DFT results

Compound, Space group, Method, Atomic volume [Å³/atom], experimental value
tungsten tetrachloride (WCl₄), #12, HSEsol, 25, -
LiGdCl4, I41/a, r2SCAN, 23, volume 22.91 Å³/atom (diffraction)